Computed values

| Formula | Space group | Case | experiment | Functional | Remark | Result |
|---|---|---|---|---|---|---|
| monoclinic BaCaN12 | Pm | - | - | MVS | - | computed direct band gap 4.424 eV |
| cubic AsMgPt | F-43m | - | - | PET-OMat-S (machine-learned potential) | - | formation enthalpy -0.60 eV per atom |
| rhombohedral LaNSbZn | R3m | - | - | MACE-MPA-0 (machine-learned potential) | - | G_VRH 16.07 GPa; VRH-averaged elastic modulus E 44.14 GPa; elastic stiffness c11 76.31 GPa; elastic stiffness c12 56.54 GPa; elastic stiffness c13 43.21 GPa; elastic stiffness c33 85.38 GPa |
| orthorhombic iron monoaluminide | Imma | at 6 GPa | - | DFT-LDA | doubtful: the cells may differ in a second way, such as a distortion that only some of them made, so their differences needn't come from the stated change | net magnetization 0.89 μ_B/atom |
| CaGa2SiN4 | I-42m | - | - | M05-2X | - | computed band gap Eg 6.36 eV |
| monoclinic BrIP2Pb4 | P2/m | - | - | LC-ωPBE | - | V/N 30.2 Å^3/atom |
| tetragonal MoS6W | P4/n | - | - | GGA-PBEsol | doubtful: it relaxed to a cell whose proportions differ from the given one's by over 8% | hole effective mass mh* harmonically averaged over directions 0.853 m0; G_VRH 19.88 GPa; VRH-averaged elastic modulus E 48.86 GPa; elastic stiffness c11 146.4 GPa; elastic stiffness c12 32.79 GPa |
| tetragonal BeHg3Te4 | I-42m | - | - | HSE | - | ρ 7.400 g cm⁻³; average nearest-neighbour interatomic distance 2.602 angstrom; cell parameter a 6.325 angstrom; unit-cell parameter c 12.58 angstrom; average nearest-neighbor distance around Hg (CN = 4) 2.836 angstrom |
| triclinic GeO10Si3Sr2 | P-1 | - | - | MACE-MPA-0 (machine-learned potential) | - | lowest optical-branch frequency at the BZ center (negative for an imaginary mode) 75.50 1/cm |
| Sc2SbTe | P4/mmm | - | - | rSCAN | - | density of electronic states g(E) within roughly 0.2 eV on either side of the Fermi level 0.494 states/eV per atom; ⟨vF⟩ 5.388 10⁵ m/s |
| monoclinic Mo2SSe7W2 | Cm | - | - | r2SCAN+D3(BJ) | - | minimum first-shell distance around W 2.524 angstrom; longest W bond length in the first coordination shell 2.527 angstrom |
| AgGaZn5 | P4/mmm | - | - | HSE | without LO-TO splitting | highest phonon wavenumber at q = 0 (without LO–TO splitting) 183 1/cm |
| InAl3AsSb3 | Cm | at 2 GPa | - | PET-OMat-S (machine-learned potential) | - | V/N 28.7 Å^3/atom |
| monoclinic CdHgSe3Zn | Cc | - | - | HSE | without LO-TO splitting | highest phonon wavenumber at q = 0 (without LO–TO splitting) 204 1/cm |
| monoclinic GeSeTe | C2/m | - | - | rev-vdW-DF2 | without LO-TO splitting | highest phonon wavenumber at q = 0 (without LO–TO splitting) 208 1/cm |
| monoclinic Ba2BiLaO6 | C2/m | -1.5% [010] uniaxial strain | - | PET-OMAD-S+D3(BJ) (machine-learned potential) | - | lowest optical-branch frequency at the BZ center (negative for an imaginary mode) 40.45 1/cm |
| CaCo3ZnAl | P2/m | - | - | optB88-vdW | - | net magnetization 0.48 μ_B/atom |
| Ca2DyS3 | P-3m1 | - | - | PET-OMat-S (machine-learned potential) | - | lowest optical-branch frequency at the BZ center (negative for an imaginary mode) 101.5 1/cm |
| AlBP2 | P3m1 | +1% uniaxial strain along [11-20] | - | SCAN0 | - | computed direct band gap 2.936 eV |
| Rb3SbSe4 | I-43m | - | - | HSE | - | computed direct band gap 2.760 eV |
| rhombohedral HgNa2P2Rb2 | R-3m | - | - | GGA-PBEsol | doubtful | εs 8.9 |
| cubic Co7In | Fm-3m | using the Rh7In cell parameters | - | PBEsol+DMFT | - | computed band gap Eg 0.00 eV |
| BiInSe3 | P21/m | - | - | PET-OMat-S (machine-learned potential) | - | elastic Debye temperature θD 142.5 K |
| tetragonal AlNbNiRu | P4mm | - | - | MACE-MPA-0 (machine-learned potential) | - | V/N 14.3 Å^3/atom |
| trigonal Cd3HgSTe3 | P3m1 | - | - | DFT-LDA | - | formation enthalpy -0.35 eV per atom |
| orthorhombic N2NbV | Imm2 | +1.2% [001] uniaxial strain | - | WC | - | density of electronic states g(E) within roughly 0.2 eV on either side of the Fermi level 0.162 states/eV per atom; ⟨vF⟩ 2.632 10⁵ m/s |
| orthorhombic AsBi3Nb3Ta | Pmm2 | -1.2% [010] uniaxial strain | - | HISS | - | density of electronic states g(E) within roughly 0.2 eV on either side of the Fermi level 0.188 states/eV per atom; strain-induced change in total energy 1.253 meV atom⁻¹; tension-positive uniaxial stress -1.486 GPa |
| tetragonal BInN2 | P-4m2 | at 3 GPa | - | PBEsol on HSE06 bands+SOC | - | direction-averaged μe at room temperature 696.9 cm2/V·s; 300 K electron mobility parallel to the basal plane 707.9 cm2/V·s; 300 K electron mobility along the crystallographic c-axis 674.8 cm2/V·s; isotropically averaged hole mobility (T = 300 K) 86.36 cm2/V·s; basal-plane hole mobility at room temperature 87.73 cm2/V·s; hole drift mobility μp (∥ c, T = 300 K) 83.63 cm2/V·s |
| monoclinic Cd3PbSSe3 | Cm | - | - | SevenNet-0+D3(BJ) (machine-learned potential) | - | bulk modulus 39 GPa |
| trigonal silicon phosphide | P-3m1 | biaxially strained by -2% in the (0001) plane | unstrained SiP (Cmc21): band gap 1.71 eV | DFT-LDA | - | computed band gap Eg 0.17 eV |
| monoclinic Br4InNaTl2 | P2/m | - | - | GGA-PBEsol | doubtful | hole effective mass mh* harmonically averaged over directions 0.268 m0 |
| cubic gallium(III) phosphide | - | - | band gap 2.26 eV (approximate) | r²SCAN | - | computed band gap Eg 1.84 eV |